GFN1-xTB (tight binding) predicts that monoclinic Ru3IrO8 [#12] has a bulk modulus of 172 GPa.

r2SCAN+rVV10 predicts that zinc blende mercury(II) telluride has a bulk modulus of 43 GPa. In the lab, it shows a bulk modulus of 42.3 GPa.

MACE-MPA-0 (machine-learned potential) predicts that trigonal HfZrWN3 [#156] has a bulk modulus of 268 GPa.

PBE+D3(BJ) predicts that HfSSe [P3m1] has a bulk modulus of 38 GPa.

PET-OMat-S (machine-learned potential) gives tetragonal Ti2TaMoAl12 [#123] a bulk modulus of 115 GPa.

DFT-LDA predicts that CuFeV4O12 [P-1] has a bulk modulus of 40 GPa.

PET-OMat-S (machine-learned potential) gives monoclinic PtNi3Ge2Si2 [#6] a bulk modulus of 149 GPa.

GGA-PBE gives tetragonal Hg3S2Te [#119] (on the lattice of Cd3S2Te) a bulk modulus of 50 GPa.

SevenNet-l3i5 (machine-learned potential) gives rhombohedral ScBiFe2O6 [#146] a bulk modulus of 137 GPa.

MS2 gives rock salt tin antimonide [#225] a bulk modulus of 63 GPa.

PET-MAD-S 1.6 (machine-learned potential) predicts that trigonal In2Al4N5P [#156] has a bulk modulus of 153 GPa.

GGA-PBE gives zinc blende tantalum(IV) carbide a bulk modulus of 224 GPa. When TaC (Fm-3m) is measured, the bulk modulus is 330 GPa (298 K, isothermal).

PET-OMAD-S (machine-learned potential) gives trigonal BeGeBi2 [#156] a bulk modulus of 45 GPa.

r²SCAN gives B1 caesium iodide a bulk modulus of 10 GPa. In experiments on CsI (Pm-3m), the bulk modulus is 12.6 GPa.

MACE-MPA-0 (machine-learned potential) predicts that rhombohedral Sb3Al4P4As3 [#160] has a bulk modulus of 43 GPa.

PET-OMAD-S (machine-learned potential) predicts that rhombohedral LiPt2S3 [#166] has a bulk modulus of 43 GPa.

SevenNet-l3i5 (machine-learned potential) gives hexagonal dilithium sulfide [#194] a bulk modulus of 41 GPa. In the lab, Li2S (Fm-3m) shows a bulk modulus of 52 GPa.

PET-OMat-S (machine-learned potential) predicts that orthorhombic ordered Ga0.5Al0.5As [#26] has a bulk modulus of 63 GPa.

PET-OMat-S (machine-learned potential) predicts that monoclinic ordered PdGe0.25Si0.75 [#6] has a bulk modulus of 137 GPa.

GFN1-xTB (tight binding) predicts that tetragonal ordered Sn0.0625Ge0.0625Si0.875 [#111] has a bulk modulus of 83 GPa.

DFT-LDA predicts that monoclinic Sn2CO6 [#5] has a bulk modulus of 53 GPa.

r²SCAN gives rock salt neodymium monoselenide [#225] a bulk modulus of 98 GPa.

PET-OMAD-S (machine-learned potential) predicts that C40 tantalum disilicide [#180] has a bulk modulus of 179 GPa. In the lab, it shows a bulk modulus of 192.5 GPa (295 K, resonant ultrasound spectroscopy).

GGA-PBE predicts that hexagonal ordered Sc0.75Al0.25N [#187] has a bulk modulus of 165 GPa.

SevenNet-l3i5 (machine-learned potential) predicts that orthorhombic Hf2TaMoSi4 [#25] (remark: doubtful: it relaxed to a cell whose proportions differ from the given one's by over 8%) has a bulk modulus of 144 GPa.

MACE-MPA-0 (machine-learned potential) predicts that tetragonal CsReS4 [#141] has a bulk modulus of 13 GPa.

PET-OMat-S (machine-learned potential) predicts that AlGaS3 [R3c] has a bulk modulus of 89 GPa.

SevenNet-0+D3(BJ) (machine-learned potential) gives monoclinic SbTaBr8 [#10] a bulk modulus of 15 GPa.

PET-OMat-S (machine-learned potential) gives trigonal Ge3Si2C [#156] a bulk modulus of 82 GPa.

SevenNet-l3i5 (machine-learned potential) predicts that monoclinic AuCu3Sn4 [#10] has a bulk modulus of 74 GPa.

PET-MAD-S 1.6 (machine-learned potential) predicts that rock salt indium(II) telluride has a bulk modulus of 40 GPa. When it is measured, the bulk modulus is 69.7 GPa (6-coordinate).

GGA-PBE predicts that VWC2 [P-6m2] has a bulk modulus of 274 GPa.